Computed values

| compound | symmetry | system | expt. | method | average volume per atom [Å³/atom] |
|---|---|---|---|---|---|
| Ga6P2AsSb3 | #6 | - | - | r²SCAN | 25 |
| Sb2Te3 (antimony(III) telluride) | #166 | (0001) biaxial strain, ε = +2% | unstrained Sb2Te3 (R-3m): volume = 31.24 Å³/atom (diffraction) | PET-OMat-S+D3(BJ) (machine-learned potential) | 32 |
| CaCrSi2O7 | #63 | - | - | PBE+U | 13 |
| AlBN2 | R3m | -1% biaxial strain in the (0001) plane | - | SevenNet-l3i5 (machine-learned potential) | 8 |
| titanium platinum silicide (TiPtSi) | #62 | - | - | r²SCAN | 15 |
| hafnium zirconium titanium oxide (Hf2ZrTiO8) | #25 | - | - | GGA-PBEsol | 11 |
| Ag2PdP2O7 | #15 | - | volume = 13.71 Å³/atom (293 K, diffraction) | PET-OMat-S (machine-learned potential) | 15 |
| NiCu intermetallic | #12 | +2.4% strain applied along the [010] axis | - | r²SCAN | 11 |